Computed values

formula, space group, case, functional, remark, result, experimental value
niobium tungsten oxide (NbWO₅), "Amm2, no. 38", -, CHGNet 0.3.0 (machine-learned potential), without LO-TO splitting, highest Γ-point phonon frequency 695 1/cm, -
cubic perovskite KTO, -, starting from the P4/mbm structure, HSE06@PBE, -, calculated VBM–CBM gap 3.92 eV, band gap = 3.6 eV (perovskite)
ordered W₀.₇₅Mo₀.₂₅, "P2/m, no. 10", -1.5% axial strain in the [100] direction, DFT-PBEsol, -, density of electronic states g(E) within roughly 0.2 eV on either side of the Fermi level 0.499 states/eV per atom; tension-positive uniaxial stress -5.721 GPa, -
Ti₂Rh₃Co₃ intermetallic, "P4̄m2, no. 115", ε_biax = +1.5% in the (001) plane, DFT-PBE, -, density of electronic states g(E) within roughly 0.2 eV on either side of the Fermi level 1.229 states/eV per atom; spin polarization ratio near the Fermi energy -23.43 %; max. atomic spin moment m_s 0.959 Bohr magnetons; elastic strain energy 4.184 meV per atom; mean in-plane stress σ_∥ (positive = tensile) 3.528 GPa, -
linnaeite (tricobalt tetrasulfide), -, +1.5% axial strain in the [001] direction, MACE-MPA-0 (machine-learned potential), -, average volume per atom 14.4 A^3/atom, unstrained Co3S4 (Fd-3m): volume = 14.84 Å³/atom (diffraction)
cesium strontium bromide (CsSrBr₃), "Pnma, no. 62", -, DFT (LDA), -, electron effective mass 0.31 m_e, -
cadmium manganese oxide (CdMnO₂), "R3̄m, no. 166", "+2.4% biaxial strain parallel to (0001), zero out-of-plane strain", DFT-PBE, -, net magnetization 1.24 Bohr magnetons per atom, -
cubic perovskite CaSnO3, Pm-3m, at 1.5 GPa, RPBE, doubtful, m_h* (harmonic average over directions) 1.042 m_e, -
silica (SiO₂), "C2, no. 5", [100]–[010] shear strain: +1.2%, DFT-PBEsol, -, elastic strain energy 0.113 meV per atom; shear stress 0.170 GPa, -
Eu6AgIn, P-6m2, -, PET-OMat-S (machine-learned potential), -, formation energy -0.16 eV per atom, -
manganese palladium platinum oxide (MnPdPt₂O₆), "Cmmm, no. 65", -, DFT-r2SCAN, -, max. atomic spin moment m_s 4.510 Bohr magnetons, -
MgGe₂TeO₆, "Fm3̄m, no. 225", -, LAK, doubtful, m_h* (harmonic average over directions) 1.353 m_e, -
cubic zirconium nitride, -, -, SevenNet-l3i5 (machine-learned potential), -, formation energy -1.72 eV per atom, "formation enthalpy = -368.2 kJ/mol, or -1.908 eV/atom (cubic, 298 K)"
ordered Mg₀.₂₅Zn₀.₇₅Te, "I4̄2m, no. 121", +0.8% axial strain in the [110] direction, HSE06@PBE, -, calculated min. direct gap 2.288 eV, "unstrained Mg0.25Zn0.75Te (alloy, F-43m): band gap = 2.4 eV (UV-vis-NIR transmittance)"
Ni3Sn2Bi2, C2/m, "+1.5% biaxial strain in the (001) plane, other dimensions held", DFT (LDA), -, density of electronic states g(E) within roughly 0.2 eV on either side of the Fermi level 0.479 states/eV per atom; elastic strain energy 6.438 meV per atom; mean in-plane stress σ_∥ (positive = tensile) 3.364 GPa, -
InGa4As5, R3m, -, MACE-MPA-0 (machine-learned potential), -, min. optical phonon freq. at Γ (imag. as negative) 35.49 1/cm, -
Sc3InAl2N6, P3m1, -, PET-OMAD-S (machine-learned potential), -, min. optical phonon freq. at Γ (imag. as negative) 90.62 1/cm, -
hafnium titanium tungsten nitride (HfTiWN₃), "P3m1, no. 156", -, PET-OMAD-S (machine-learned potential), -, formation energy -1.28 eV per atom, -
TaCu intermetallic, "R3̄m, no. 166", -, PET-OMat-S (machine-learned potential), without LO-TO splitting, highest Γ-point phonon frequency 211 1/cm, -
K3LiCr2O8, P-3m1, -, DFT-PBEsol, doubtful, m_h* (harmonic average over directions) 2.681 m_e, -
CdSnMgO3, Pmm2, -, DFT-PBEsol, -, average volume per atom 17.0 A^3/atom, -
face-centered cubic silver, -, -, DFT-PBEsol, -, "Poisson's ratio (Voigt–Reuss–Hill average) 0.367; speed of sound (longitudinal, polycrystalline) 3.920 km s⁻¹; polycrystalline shear wave velocity 1.799 km s⁻¹; Θ_D (elastic) 236.4 K", "Poisson's ratio = 0.38 (fcc), longitudinal speed of sound = 3.6 km/s (isotropic), transverse speed of sound = 1.6 km/s (isotropic), Debye temperature = 225 K (fcc, bulk value)"
ordered AlAs₀.₅Sb₀.₅, "P4̄m2, no. 115", -, DFT-PBEsol, doubtful, static relative permittivity 13.0, -
ordered Ga₀.₇₅Al₀.₂₅As, "Pm, no. 6", ε_biax = -1% in the (001) plane, DFT-PBEsol, -, distance from As to its farthest first-shell neighbor 2.471 Å; perpendicular strain ε_⊥ along the (001) normal 0.453 %, -